magnesium oxide, (110) film, with a thickness of about 14 Å | LDA | electron affinity (EA): 2.58 eV
monoclinic CdHgCl₄ (space group C2/m), sheet, 2-layer stack | PBE+D3(BJ) | electron affinity (EA): 5.07 eV
Zn2PI (space group R3m), sheet, 2 layers | HSE06@PBE (remark: doubtful) | electron affinity (EA): 3.05 eV
tetragonal K₂NaCl₃(110) (space group I4/mmm), 12.4-Å-thick slab | LDA | electron affinity (EA): 1.92 eV
monoclinic gallium oxide(100), 11.9-Å-thick slab | optB86b-vdW | electron affinity (EA): 4.93 eV [experiment: electron affinity 4 eV (single crystal, (100) face, photoemission spectroscopy)]
trigonal Cu₂InAlO₄(10-10) (space group P-3m1), 10.6-Å-thick slab | r²SCAN+D3(BJ)-ATM | electron affinity (EA): 4.19 eV
zinc-blende SnC (space group F-43m), (110) surface, 5.4 Å film, hydrogen-capped | LDA | electron affinity (EA): 2.62 eV
molybdenum trioxide-II, sheet, 3-layer stack | PBEsol | electron affinity (EA): 6.56 eV [experiment: MoO3 (Pnma): electron affinity 6.4 eV]
Al3N2As (space group P3m1), (11-20) surface, 4.9 Å film | PBE | electron affinity (EA): 4.08 eV
monoclinic InGaAs₂(010) (space group Cm), 4.1-Å-thick slab | PBE | electron affinity (EA): 3.42 eV
rhombohedral alumina(11-20) (space group R3m), 7.5-Å-thick slab | LDA | electron affinity (EA): 3.79 eV [experiment: Al2O3 (amorphous): electron affinity 3 eV]
cubic carbon(111) (space group Fd-3m), H-passivated thin film, t = 18.5 Å | r2SCAN | electron affinity (EA): 0.46 eV
ferroelectric LiNbO3 (space group R3c), (11-20) surface, 5.1 Å film | HSE06@PBE | electron affinity (EA): 2.01 eV [experiment: LiNbO3 (R3c): electron affinity 1.5 eV]
beta-lithium gallate(010), 9.6-Å-thick slab | r2SCAN | electron affinity (EA): 3.38 eV
rhombohedral SnSb₂Te₄ (space group R-3m), sheet, 1L | LDA | electron affinity (EA): 4.52 eV
Cs2O (space group R-3m), (11-20) surface, 10.6 Å film | PBEsol | electron affinity (EA): 1.54 eV [experiment: Cs2O (R-3m): electron affinity 0.6 eV]